Crystal & Symmetry & System & Theory & Remark & Highest Γ-point phonon frequency [cm-1] & lab value \\
\hline
InP & - & uniaxial strain ε = +1.6% along [001] & PBE+D3(BJ) & without LO-TO splitting & 296 & unstrained InP (zinc blende, F-43m): highest zone-centre phonon = 302 cm⁻¹ (confocal micro-Raman) \\
SiGe & Imm2 & ε_biax = +1% in the (001) plane & Tersoff (force field) & without LO-TO splitting & 497 & Si0.5Ge0.5 (diamond-type random alloy, Fd-3m): highest zone-centre phonon = 490 cm⁻¹ (film, 300 K, Raman scattering) \\
Sc2O3 & R-3c & fixed In2O3 cell & PBEsol & without LO-TO splitting & 554 & unstrained Sc2O3 (Ia-3): highest zone-centre phonon = 669 cm⁻¹ (powder, Raman) \\
wurtzite InSb & P63mc & uniaxial strain ε = +1.5% along [1-100] & r2SCAN & without LO-TO splitting & 174 & unstrained InSb (zincblende, F-43m): highest zone-centre phonon = 179.6 cm⁻¹ (300 K, polarized micro-Raman) \\
A-Gd2O3 & - & uniaxial strain ∥ [1-100]: -4.5%, transverse dimensions constant & PBEsol & without LO-TO splitting & 514 & unstrained Gd2O3 (Ia-3): highest zone-centre phonon = 569 cm⁻¹ (powder, Raman) \\
CuAu-ordered Ga2SbAs & - & - & revTPSS & without LO-TO splitting & 230 & - \\
InBN2 & P-4m2 & - & PET-OMat-S (machine-learned potential) & without LO-TO splitting & 869 & - \\
WSSe & - & nanosheet, ε_biax = -1.2% in plane & r2SCAN & without LO-TO splitting & 424 & - \\
BaSe2 & I4/mmm & - & PBE+D3(BJ) & without LO-TO splitting & 267 & - \\
TiSn2SiO8 & P-1 & - & rigid-ion Morse (force field) & without LO-TO splitting & 907 & - \\
PbTe & P63/mmc & -4.5% biaxial strain in the (0001) plane, other dimensions held & CHGNet 0.3.0 (machine-learned potential) & without LO-TO splitting & 104 & unstrained PbTe (Fm-3m): highest zone-centre phonon = 31.7 cm⁻¹ (a transverse optical mode, at 300 K) \\
HfTi3Si3Ge & Pm & - & PET-OMAD-S (machine-learned potential) & without LO-TO splitting & 438 & - \\